Calculated properties

DFT-LDA gives Cu$_5$AgP [P4/mmm] (+2.4% (100) biaxial strain) a calculated electronic band gap of 0.00 eV.

HSE06 hybrid DFT predicts that SnZnGePAs [P1] (+2% (001) biaxial strain) has a calculated electronic band gap of 0.48 eV.

DFT (PBEsol) gives TiZrHf$_2$O$_8$ [P$\bar{4}$2m] (-1% (001) biaxial strain) a calculated electronic band gap of 3.36 eV.

BEEF-vdW gives GaSc$_2$F$_9$ [P$\bar{3}$m1] (-3.6% uniaxial strain parallel to [0001]) a calculated electronic band gap of 6.45 eV.

rev-vdW-DF2 gives rhombohedral Se [R$\bar{3}$] (at a pressure of 4.5 GPa) (remark: doubtful: two programs disagree under rev-vdW-DF2) a calculated electronic band gap of 0.42 eV. As measured, Se (rhombohedral (Se6 rings), R-3) at ambient pressure has a band gap of 1.9 eV.

DFT (PBEsol) gives Sc6Co2Ru3 [Immm] a calculated electronic band gap of 0.00 eV.

HSE06+D3(BJ) predicts that LaHI$_2$ [R3m] has a calculated electronic band gap of 3.91 eV.

HISS predicts that Al$_2$Sc$_3$Y$_3$N$_8$ [R3m] (-1.5% uniaxial strain parallel to [1$\bar{1}$00]) has a calculated electronic band gap of 1.56 eV.

WC gives W$_5$Nb$_4$ [P$\bar{3}$m1] a calculated electronic band gap of 0.00 eV.

DFT (PBEsol) predicts that VTi$_3$C$_2$P$_2$ [P$\bar{3}$m1] has a calculated electronic band gap of 0.00 eV.

GW (G0W0@r2SCAN) predicts that TiHfCa$_2$O$_6$ [I4/m] (+2.4% [100] uniaxial strain, lateral dimensions fixed) has a calculated electronic band gap of 4.77 eV.

HSE06 hybrid DFT gives PtGe$_4$S$_2$Te$_3$ [Cm] a calculated electronic band gap of 0.00 eV.

WC predicts that TaScO$_4$ [Cmmm] (-1% uniaxial strain parallel to [010]) has a calculated electronic band gap of 2.59 eV.

r2SCAN meta-GGA gives MnHf$_4$ [Ibam] (-0.5% (001) biaxial strain) a calculated electronic band gap of 0.00 eV.

HSE12 predicts that Al$_7$Co$_5$ [Amm2] has a calculated electronic band gap of 0.00 eV.

PBEsol+DMFT predicts that BaSrCrSnO6 [F-43m] (+1.5% biaxial strain in the (001) plane) has a calculated electronic band gap of 0.31 eV.

HSE06 hybrid DFT gives VTaP$_2$O$_{10}$ [P4mm] (at a pressure of 2 GPa) a calculated electronic band gap of 2.91 eV.

HSE06 hybrid DFT predicts that AgAlTe2 [Amm2] has a calculated electronic band gap of 0.00 eV. Experiment gives AgAlTe2 (I-42d) a band gap of 2.35 eV.

evGW@r2SCAN predicts that Ga$_2$AlIn$_5$PAs$_7$ [Pm] has a calculated electronic band gap of 0.80 eV.

r2SCAN meta-GGA gives NiAgPd2In2 [P3m1] (on the lattice of NiAgCu2In2) a calculated electronic band gap of 0.00 eV.

HSE06 hybrid DFT gives AlTlAg$_2$Sc$_4$ [R$\bar{3}$m] a calculated electronic band gap of 0.00 eV.

HSE06+D3 predicts that Ga4Se3S [Cm] (Cm order with 44% unlike pairs) has a calculated electronic band gap of 2.07 eV.

r2SCAN+SOC predicts that W$_3$NbSe$_5$Te$_3$ [P3m1] (+3% uniaxial strain parallel to [0001]) has a calculated electronic band gap of 0.00 eV.

HSE06 hybrid DFT gives Ta2O5 [Cmmm] (+5.4% shear strain between [001] and [100]) a calculated electronic band gap of 3.64 eV. When unstrained Ta2O5 (Amm2) is measured, the band gap is 4.0 eV (powder, diffuse reflectance).

r2SCAN meta-GGA predicts that GaIn$_3$Se$_3$S [R3m] (+2.4% [11$\bar{2}$0]/[0001] shear strain) has a calculated electronic band gap of 0.91 eV.

HSE06 hybrid DFT gives Lu$_2$Pb$_2$O$_5$ [P4/mmm] a calculated electronic band gap of 1.35 eV.

optB88-vdW gives PtSnZrSe$_3$Te$_3$ [Cm] a calculated electronic band gap of 0.00 eV.

TASK predicts that MoZnF$_6$ [P4/mmm] (P4/mmm atomic arrangement with 33% mixed pairs) has a calculated electronic band gap of 0.00 eV.

HSE06+D3(BJ) predicts that C$_{14}$H$_{16}$As$_2$S$_6$ [P$\bar{1}$] (at a pressure of 4 GPa) has a calculated electronic band gap of 1.13 eV.

r2SCAN meta-GGA predicts that Pb$_4$CdS$_3$Se$_2$ [I4/mmm] has a calculated electronic band gap of 1.01 eV.

r2SCAN+SOC gives WNb$_6$TaC$_4$ [P3m1] (+0.5% (0001) biaxial strain) a calculated electronic band gap of 0.00 eV.

HSE06 hybrid DFT gives AuAgK$_2$S$_2$ [P$\bar{6}$m2] (P$\bar{6}$m2 atomic arrangement with 0% mixed pairs) a calculated electronic band gap of 0.23 eV.